Computed values

palladium thallium chloride PdTl2Cl6 (Fm-3m) by r2SCAN meta-GGA -> cell volume per atom 26.1 Å³/atom
β-LiSn by r2SCAN meta-GGA -> cell volume per atom 21.1 Å³/atom [lab value: LiSn (P2/m): volume = 20.53 Å³/atom (diffraction)]
SrC2 (C2/m) by PET-OMat-S (machine-learned potential) -> cell volume per atom 19.5 Å³/atom [lab value: SrC2 (I4/mmm): volume = 19.09 Å³/atom (diffraction)]
Al2PAs (I-42d) by r2SCAN meta-GGA -> cell volume per atom 21.7 Å³/atom
Nb2IrCo3 (P63/mmc) by DFT (PBEsol) -> cell volume per atom 13.1 Å³/atom
lanthanum platinum antimonide LaPt3Sb (I4mm) by r2SCAN meta-GGA -> cell volume per atom 21.0 Å³/atom
zirconium tantalum tungsten carbide ZrTa2WC4 (R3m) by MACE-MPA-0 (machine-learned potential) -> cell volume per atom 11.4 Å³/atom
Ga2AlInAs3Sb (Cm) by r2SCAN meta-GGA -> cell volume per atom 25.7 Å³/atom
IrPt8 (I4/mmm) by DFT (PBEsol) -> cell volume per atom 14.9 Å³/atom
hafnium zirconium silicide Hf7ZrSi8 (Cm) by r2SCAN meta-GGA -> cell volume per atom 17.0 Å³/atom
intermetallic MnWPtNi (Pmmm) by DFT (PBEsol) -> cell volume per atom 12.9 Å³/atom
W4C3 (R-3m) by r2SCAN meta-GGA -> cell volume per atom 11.3 Å³/atom